Compound	Symmetry	measured	Functional	Remark	Calculated band gap [eV]
LiAgAl2Te4	Pc	-	HSE06 hybrid DFT	-	2.80
LaFeN2	P3_121, No. 152	-	r2SCAN meta-GGA	-	1.33
RbKLiAlH6	R-3m, No. 166	-	r2SCAN meta-GGA	-	3.26
Co2Pd	P-3m1, No. 164	-	r2SCAN meta-GGA	-	0.00
LiMn2N3	R-3m, No. 166	-	r2SCAN meta-GGA	-	0.00
antiperovskite Ba3SnO	-	-	HSE06 with spin-orbit coupling	-	0.00
(CH3Cl)2(Cl2)	C2/m, No. 12	-	HSE06 hybrid DFT	-	4.29
Na3(ClO4)(O2)	P-42m, No. 111	-	r2SCAN meta-GGA	-	2.03
YAuF6	P422	-	r2SCAN meta-GGA	-	0.79
Ti2ReO6	P2_1/c, No. 14	-	r2SCAN+U	-	0.52
Mn2Au3	I4/mmm	-	r2SCAN meta-GGA	-	0.00
CrMoN2	P-1, No. 2	-	HSE06 hybrid DFT	-	0.61
NaTiSe2	R-3m	-	r2SCAN meta-GGA	-	0.00
Zn7Al2Sn2GeTe8	P-4m2, No. 115	-	HSE06 hybrid DFT	-	0.52
GaAlS3	Cc	-	HSE06 hybrid DFT	-	3.40
CsRbSrSi4	P2_1, No. 4	-	HSE06 hybrid DFT	-	1.91
beta′-gadolinium molybdate	-	-	HSE06 hybrid DFT	-	5.10
YBi2SbTe6	Pm, No. 6	-	r2SCAN+rVV10	-	0.94
SnGeC	Cmmm	-	r2SCAN meta-GGA	-	0.00
KBa3CrTiRu2O12	Cmme, No. 67	-	HSE06 hybrid DFT	-	0.90
Cu2FeRh3O7	R3m, No. 160	-	HSE06 hybrid DFT	-	1.70
Y3Sc(OH)12	Pm	-	r2SCAN+rVV10	-	4.41
VNi3P3	Pbca, No. 61	-	r2SCAN+rVV10	-	0.00
copper aluminate (CuAl2O4)	C2/m, No. 12	-	r2SCAN+U+rVV10	-	2.27
ScZrMn3Co	P63mc	-	r2SCAN meta-GGA	-	0.00
potassium metavanadate (KVO3)	Pbcm, No. 57	band gap = 3.1 eV (powder, 295 K, diffuse reflectance)	HSE06 hybrid DFT	-	4.65
NaY2RuO6	P21/c	-	HSE06 hybrid DFT	-	2.81
lead(IV) sulfide (PbS2)	P-3m1, No. 164	-	HSE06 hybrid DFT	-	0.88
Ge3Se7	Cc, No. 9	Ge3Se7 (amorphous): optical gap = 2.17 eV (bulk glass)	r2SCAN meta-GGA	-	1.61
PrZrCl7	Pc, No. 7	-	r2SCAN+rVV10	4f levels left out	3.75
BiCuO2	R-3m, No. 166	-	HSE06 hybrid DFT	-	1.67
Ac4Ni4Hf3Sn4F8	P3m1, No. 156	-	HSE06 hybrid DFT	-	0.00